As measured, V2Zn3O8 (Cmce) has a band gap of 2.96 eV (powder, UV-vis absorption edge with integrating sphere). When orthorhombic V2Zn3O8 [Cmce] is calculated with HSE, the calculated band gap is 4.33 eV.
We ran vdW-DF-cx on monoclinic RhSr3 [C2/m] and found that its density is 3.81 g/cm³ and its states at Fermi level is 0.67 per eV per atom.
Measurements on PtSe2 (1T, P-3m1) find a band gap of 0.62 eV (film, bilayer, scanning tunneling spectroscopy). Measurements on PtSe2 (P-3m1) find a density of 9.53 g/cm³. We ran HSE06+D3 on rhombohedral PtSe2 [R-3m] and found that its calculated least direct gap is 1.22 eV, its calculated band gap with spin-orbit coupling is 0.31 eV, its density is 9.24 g/cm³ and its energy above competing phases is 44 meV/atom.
We ran r²SCAN on the (01-15) surface of AlHfTe3 [R-3] and found that its surface energy is 0.15 J/m2.